{"formula": "Mg2Ti3O8", "sg": "P63mc", "xc": "HSE06, on the structure from r²SCAN", "HSE06 electronic dielectric constant": 4.19}
{"formula": "HgBeTe2", "sg": "I-42d", "case": "temperature: 900, carriers: electrons, doping: 19", "xc": "r2SCAN", "effective energy of the polar optical phonons [meV]": 13, "longitudinal modulus M passed to AMSET [GPa]": 82}
{"formula": "Mg4Mo2O9", "sg": "P-3c1", "xc": "HSE06", "ε∞": 4.51, "lowest Γ-point optical vibrational wavenumber [1/cm]": 75, "highest Γ-point phonon frequency including LO–TO splitting [1/cm]": 802}
{"formula": "LiO8W2Y", "sg": "P2/c", "xc": "r2SCAN", "shear modulus G [GPa]": 38, "Young's modulus [GPa]": 100}
{"formula": "BiS2", "sg": "C2/m", "xc": "rev-vdW-DF2", "net magnetization [μB per atom]": 0.00}
{"formula": "Ca2HoMoO6", "sg": "P21/c", "xc": "r2SCAN", "formation energy [eV per atom]": -3.08}
{"formula": "Zr3Ni3Sb4", "sg": "I-43d", "xc": "r²SCAN+rVV10", "incompressibility [GPa]": 133}
{"formula": "As5Y6", "sg": "C2/m", "xc": "r2SCAN", "cell volume per atom [Å³ per atom]": 26.3}
{"formula": "Th3IrTe2", "sg": "C2/m", "xc": "r2SCAN", "net magnetization [μB per atom]": 0.00}
{"formula": "RbOH·H2O", "sg": "Cmc21", "xc": "HSE06", "calculated minimum direct band gap [eV]": 6.18, "calculated Eg (with SOC) [eV]": 6.11}
{"formula": "BaP2", "sg": "P21/c", "case": "(11-1) face", "xc": "r²SCAN+rVV10", "surface formation energy [J/m^2]": 0.73}
{"formula": "Ga2InPd7", "sg": "I4/mmm", "case": "(118) face", "xc": "r²SCAN+rVV10", "surface formation energy [J/m^2]": 1.60}
{"formula": "Ba3Ge2N2", "sg": "P21/m", "xc": "r2SCAN", "smallest principal value of the phonon-limited resistivity tensor at 300 K [μΩ-cm]": 22.66}
{"formula": "α-Al2O3", "xc": "HSE06", "calculated minimum direct band gap [eV]": 8.14, "experiment": "band gap = 9.0 eV (α (corundum), approximate value)"}
{"formula": "GaLaTe2", "sg": "Cmcm", "case": "(111) face", "xc": "r²SCAN+rVV10", "work function [eV]": 3.33}
{"formula": "PtSc3Si3", "sg": "Pnma", "xc": "r2SCAN", "ρ_calc [g/cm^3]": 5.72, "E_hull (compound itself excluded from the hull) [meV/atom]": -9, "cohesive energy [eV per atom]": 5.59, "density of states at the Fermi level [per eV per atom]": 0.54}
{"formula": "In3S6Sc", "sg": "I41/amd", "xc": "r2SCAN", "ρ_calc [g/cm^3]": 4.07, "E_hull (compound itself excluded from the hull) [meV/atom]": 24, "cohesive energy [eV per atom]": 4.00}
{"formula": "perovskite CrHoO3", "xc": "HSE06", "remark": "4f levels left out", "calculated E_gap [eV]": 4.43, "experiment": "band gap = 3.26 eV (orthorhombic GdFeO3-type perovskite, powder, 300 K, UV-Vis-NIR absorption)"}
{"formula": "B2MnW2", "sg": "P4/mbm", "xc": "r2SCAN", "ρ_calc [g/cm^3]": 13.91, "E_hull (compound itself excluded from the hull) [meV/atom]": -56, "cohesive energy [eV per atom]": 6.74, "density of states at the Fermi level [per eV per atom]": 0.33}
{"formula": "Cd2OZr3", "sg": "P4132", "xc": "r2SCAN", "ρ_calc [g/cm^3]": 7.97, "E_hull (compound itself excluded from the hull) [meV/atom]": 32, "cohesive energy [eV per atom]": 4.71, "density of states at the Fermi level [per eV per atom]": 0.66}
{"formula": "body-centered cubic Mo", "case": "spin-orbit: if heavy", "xc": "r2SCAN", "smallest principal value of the phonon-limited resistivity tensor at 300 K [μΩ-cm]": 5.47, "ratio of the resistivity along the least conductive direction to that along the most conductive": 1.00, "phonon contribution to the resistivity at 77 K from Ziman's formula with the r2SCAN functional and any spin-orbit coupling (SOC) correction [μΩ-cm]": 0.59, "(1/ρ)(dρ/dT) of the phonon-limited resistivity at 300 K in r2SCAN with any SOC correction [% per K]": 0.381, "τ_Drude (300 K, r2SCAN, SOC-corrected where applicable) [fs]": 11.9, "Drude plasma energy at the r2SCAN level, with any correction for the spin-orbit interaction [eV]": 8.67}
{"formula": "BeCdSn2P4", "sg": "I-4", "xc": "r2SCAN", "ρ_calc [g/cm^3]": 4.44, "E_hull (compound itself excluded from the hull) [meV/atom]": 28, "cohesive energy [eV per atom]": 3.33}
{"formula": "Se2Y3", "sg": "R-3m", "xc": "r²SCAN+rVV10", "shear modulus G [GPa]": 38, "Young's modulus [GPa]": 96}
{"formula": "AuBa2Bi", "sg": "Fm-3m", "xc": "r²SCAN+rVV10", "ρ_calc [g/cm^3]": 7.97, "E_hull (compound itself excluded from the hull) [meV/atom]": 24, "cohesive energy [eV per atom]": 3.73}
{"formula": "Co2S4Zn", "sg": "Fd-3m", "xc": "ensemble Monte Carlo (on r²SCAN's valleys corrected by HSE06)", "electron drift velocity at 100 kV/cm [10⁷ cm/s]": 0.51}
{"formula": "Pb4S4SnTe", "sg": "R3m", "xc": "HSE06", "calculated minimum direct band gap [eV]": 0.65}
{"formula": "Na2(O2)Br", "sg": "C2/c", "xc": "r²SCAN+rVV10", "incompressibility [GPa]": 30}
{"formula": "ordered Sn0.5Ge0.5O2", "sg": "I-4", "xc": "DD-r²SCANH with spin-orbit coupling", "DD-r²SCANH Eg(min. direct) − Eg(fundamental) [eV]": 0.15}
{"formula": "B2Nb3Ru5", "sg": "P4/mbm", "xc": "r2SCAN", "formation energy [eV per atom]": -0.52}
{"formula": "CaCu2O6Sc2", "sg": "I4/mmm", "xc": "r²SCAN+U", "calculated E_gap [eV]": 1.55}
{"formula": "H3NaO3Zn", "sg": "P42bc", "case": "gap: HSE06, wavelength: 589, thickness: 500", "xc": "r²SCAN+rVV10 with independent particles and HSE06's gap, at long wavelengths", "static refractive index in the independent-particle approximation": 1.58, "long-wavelength birefringence in the independent-particle approximation": 0.015}
{"formula": "GeNiSc", "sg": "Pnma", "xc": "r2SCAN", "ρ_calc [g/cm^3]": 6.34, "E_hull (compound itself excluded from the hull) [meV/atom]": -59, "cohesive energy [eV per atom]": 5.03, "density of states at the Fermi level [per eV per atom]": 0.43}